stibioclaudetite (SbAsO<sub>3</sub>) (P2<sub>1</sub>/c) by PBE+D3(BJ) => heat of formation -1.2 eV atom⁻¹
monoclinic Sn<sub>2</sub>Ge<sub>2</sub>Te<sub>3</sub>Se (Cm) by MACE-MPA-0 (machine-learned potential) (remark: doubtful: the cell and its end members may not have kept one structure) => mixing energy relative to SnGeTe<sub>2</sub> and SnGeSe<sub>2</sub> in the Cm structure 2.099 meV per atom
trigonal SrCd<sub>2</sub>As<sub>2</sub> (P-3m1), (0001) facet, t<sub>film</sub> = 7.3 Å by DFT-PBEsol => electron affinity χ 4.0 eV
La2CdSi (Amm2), (010) surface, 9.1 Å film by DFT-PBE => mean NN distance 2.908 Å, height difference between the highest and lowest nuclei in the film 6.842 Å, closest atom–atom distance 2.743 Å
monoclinic Mg<sub>2</sub>Zn<sub>3</sub>S<sub>5</sub> (Cm), sulfur-site nitrogen (site 1 of 5), on 1 of 15 sublattice sites by DFT-r2SCAN => unit-cell parameter a 6.633 Å, b lattice parameter 3.849 Å, unit-cell parameter c 15.87 Å, ⟨d⟩ from the doped site to its 4 NNs 2.006 Å, change in cell volume per atom -3.483 %
CoWP (Pnma), (001) surface, 6.7 Å film by vdW-DF (remark: doubtful: the average over energy may be far from the value at the Fermi level itself, and can even change the other way) => density of states within about 0.2 eV of the Fermi energy 0.657 states/eV per atom
CoMoS2Se2 (Cm), sheet, 1 layer by rev-vdW-DF2 => vacuum work function 5.1 eV
TaRuSb (F-43m), Mo substituting for Ta, 1 in 8 by DFT-PBEsol => unit-cell parameter a 6.115 Å, ⟨d⟩ from the doped site to its 4 NNs 2.629 Å, change in cell volume per atom -0.407 %
willemite-II Si<sub>3</sub>N<sub>4</sub>, nitrogen-site oxygen, on 1 of 16 sublattice sites by DFT-PBEsol => ΔE<sub>sub</sub> 0.8 eV
monoclinic YAgW<sub>2</sub>O<sub>8</sub> (C2/m) by vdW-DF-cx => atomic volume 13 Å³/atom
monoclinic GeSiN<sub>2</sub>O (Cc) by DFT-PBE => atomic volume 13 Å³/atom
monoclinic TiMoAl<sub>4</sub> (P2/m) by EAM (force field) (remark: doubtful: it relaxed to a cell whose proportions differ from the given one's by over 8%) => atomic volume 17 Å³/atom
Ga<sub>2</sub>PSb, (11-20) thin film, about 8 Å thick, with arsenic in place of the outermost antimony by r2SCAN+D3(BJ) => electron affinity χ 3.9 eV
HfZr3 (P63/mmc), W substituting for Hf, 1 in 6 by DFT-PBEsol => density of states within about 0.4 eV of the Fermi energy 1.117 states/eV per atom
WC-type NbN, (11-20) facet, t<sub>film</sub> = 7.4 Å by DFT-PBE => vacuum work function 4.1 eV [observed: NbN (phase not stated): work function 3.92 eV]
2H-CrSe<sub>2</sub>, biaxially strained by +1% in the (0001) plane by rev-vdW-DF2 => unit-cell parameter a 3.227 Å, unit-cell parameter c 12.68 Å
orthorhombic MgZnSn<sub>4</sub>O<sub>10</sub> (Amm2), oxygen-site nitrogen (next to 3 Sn and 1 Zn), N doping level: 5% by revTPSS => total magnetic moment per cell 1 Bohr magnetons, largest atomic spin magnetic moment 0.528 Bohr magnetons
monoclinic BaCaSb<sub>4</sub> (Pm) by DFT-r2SCAN => density of states within about 0.4 eV of the Fermi energy 0.222 states/eV per atom
monoclinic TeSe (C2), (100) facet, t<sub>film</sub> = 16.7 Å by DFT-PBEsol => ionization potential (IP) 5.1 eV
B4 MgO, (10-10) facet, t<sub>film</sub> = 5.7 Å by DFT (LDA) => ionization potential (IP) 5.9 eV [observed: MgO (Fm-3m): ionisation energy 6.7 eV (MIES)]
Hf2TiC3 (Immm), (001) surface, 4.8 Å film by DFT-PBE (remark: doubtful: it includes the strain energy of another functional's geometry) => γ<sub>surf</sub> 3.7 J m⁻²
wurtzite CdS (P6<sub>3</sub>mc), (11-20) facet, t<sub>film</sub> = 10.3 Å by DFT-PBEsol => ionization potential (IP) 6.0 eV [observed: CdS (P63mc): ionisation energy 7.26 eV (photoemission)]
trigonal TaGe<sub>2</sub> (P3<sub>2</sub>12), neutral hydrogen interstitial, 27-atom host supercell, Ge-rich regime by DFT-PBE (remark: doubtful: it includes the strain energy of another functional's geometry) => ΔE<sub>f</sub> 1.1 eV
trigonal Te (P3<sub>1</sub>21), neutral monovacancy, 27-atom cell, μ<sub>i</sub> = μ<sub>i</sub>(pure element) by r2SCAN+rVV10 (remark: doubtful: it includes the strain energy of another functional's geometry) => ΔE<sub>f</sub> 0.6 eV [observed: Te (P3121): vacancy formation energy 0.8 eV (single crystal, approximate, from quenched-in acceptor concentration attributed to vacancies, quenching)]